Computed values

r2SCAN gives tetragonal beryllium phosphide (BeP2) (#141) a calculated energy gap of 0.0 eV.
AMSET without the carriers' screening of phonons (r²SCAN's bands fitted to HSE06's, with spin-orbit coupling) predicts that orthorhombic Ag1 In1 Se1 Te1 (#24) (temperature: 900, bands: hse06, carriers: holes, doping: 19) has a p-type carrier mobility at 900 K computed with AMSET of 14 cm2/V·s, a hole drift mobility along the second-best axis at T = 900 K from AMSET of 14 cm2/V·s, a fraction of hole scattering due to polar phonons in the pure crystal at 900 K of 89 %, a Fröhlich scattering rate for holes in the pristine material at 900 K of 140.7 per ps, a hole mobility at p = 10¹⁹ cm⁻³ and 900 K (AMSET) of 12 cm2/V·s and an AMSET electrical conductivity at 900 K for a hole concentration of 10¹⁹ cm⁻³ of 20 S/cm.
r2SCAN gives the (331) surface of cubic iridium platinum beryllium silicide (Ir2Pt6BeSi3) (#216) a surface energy of 2.1 J m⁻².
r²SCAN+D4 gives trigonal Bi6 Po1 Te2 (#164) a total magnetic moment per atom of 0.0 μB/atom.
r²SCAN+rVV10 gives the (10-1) surface of monoclinic potassium sodium aluminum antimonide (KNaAl2Sb8) (#6) (remark: may be polar) a surface energy of 0.5 J m⁻².
r2SCAN predicts that hexagonal lanthanum protactinium oxide (LaPa7O19) (#188) has a volume of 16 Å³/atom.
r²SCAN+rVV10 gives monoclinic N1 Te3 Y3 (#14) a modulus of elasticity in shear of 24 GPa and an E of 62 GPa.
DD-r²SCANH with spin-orbit coupling gives rhombohedral B6 Ba1 Ge2 (#160) a calculated energy gap of 2.9 eV.
r²SCAN+U predicts that CdNiPtO4 (P4122) has a modulus of elasticity in shear of 42 GPa and an E of 117 GPa.
r2SCAN gives tetragonal TiAl3 intermetallic (#139) a λ⟨ω²⟩ (r2SCAN, with any SOC correction) of 158 meV² and an ω_log (r2SCAN, with any SOC correction) of 30.5 meV.
r2SCAN gives tetragonal NaHg8 intermetallic (#139) a bulk modulus B0 of 22 GPa.
r²SCAN+rVV10 gives trigonal Al2 As1 Ge1 K1 (#156) a volume of 24 Å³/atom.
PBEsol gives tetragonal HfTiPt4Zn2 intermetallic (#123) a modulus of elasticity in shear of 79 GPa and an E of 210 GPa.
HSE06 predicts that SrCd2Sb2 (Pnma) has a calculated energy gap of 0.8 eV.
r²SCAN+rVV10 predicts that orthorhombic Li3 O4 P1 (#63) (no spin) has a ρ_calc of 2.45 g/cm3 and a cohesive energy (E_coh) of 5.07 eV/atom. When Li3 O4 P1 (orthorhombic) is measured, the density is 2.41 g/cm³.
r²SCAN+rVV10 predicts that BaBi2 (P21/c) (no spin) has an E_form of -0.7 eV/atom.
HSE06 with spin-orbit coupling where it matters, averaged at 300 K predicts that orthorhombic calcium lead sulfide (Ca2PbS3) (#63) (carriers: both) has a HSE06 mean hole effective mass mh* of 0.19 m₀.
HSEsol gives hexagonal lanthanum magnesium antimonide (LaMg3Sb3) (#194) a total magnetic moment per atom of 0.0 μB/atom.
r²SCAN+U gives orthorhombic praseodymium molybdenum oxide (PrMoO3) (#62) (remark: 4f moments left out) a maximum on-site magnetic moment of 1.68 μB, a magnetisation μ0M of 0.00 T and an energy of the lowest non-ferromagnetic order relative to the ferromagnetic state of -79 meV per magnetic atom.
r2SCAN gives K2Cu3O2I (R-3m) a bulk modulus B0 of 17 GPa.
r²SCAN+rVV10 predicts that the monoclinic As3 Cd1 Cu1 K2 Si1(10-1) surface (#6) (remark: may be polar) has a surface energy of 0.5 J m⁻².
HSE06 gives cubic Al2 As3 Li3 O12 (#230) a calculated energy gap of 5.7 eV.
HSE06 with spin-orbit coupling predicts that trigonal As1 F3 Pb3 (#156) has a relative weight of the Rashba component in the HSE06 valence-band-edge spin texture of 100 %.
HSE06 gives monoclinic N6 Zn1 (#5) a total magnetic moment per atom of 0.0 μB/atom.
r2SCAN gives tetragonal lithium gallium germanide (LiGa2Ge2) (#122) a total magnetic moment per atom of 0.0 μB/atom.
r2SCAN gives orthorhombic Br2 Na4 Te1 (#65) a total magnetic moment per atom of 0.0 μB/atom.
r²SCAN+rVV10 gives tetragonal Ag1 Al1 Be1 Mg1 Te4 (#82) a ρ_calc of 4.89 g/cm3 and a cohesive energy (E_coh) of 3.35 eV/atom.
r²SCAN+rVV10 predicts that orthorhombic Cs1 Ga1 P1 Pr1 S2 (#63) (remark: 4f moments left out) has a total magnetic moment per atom of 0.0 μB/atom.
r²SCAN+rVV10 predicts that Y3Sn2SbTe8 (C2/m) has a calculated energy gap of 1.2 eV.
r2SCAN gives triclinic B2 Hf1 O5 (#1) a bulk modulus B0 of 185 GPa. Experimentally, B2 Hf1 O5 (P21/c) has a bulk modulus of 223 GPa (single crystal, synchrotron single-crystal X-ray diffraction in a diamond anvil cell).
HSEsol predicts that orthorhombic scandium sulfide (Sc2S3) (#36) (remark: without LO-TO splitting) has a maximum zone-center phonon frequency (no LO-TO splitting) of 419 cm⁻¹.
r²SCAN+rVV10 predicts that cubic magnesium beryllium telluride (MgBe3Te4) (#215) has a total magnetic moment per atom of 0.0 μB/atom.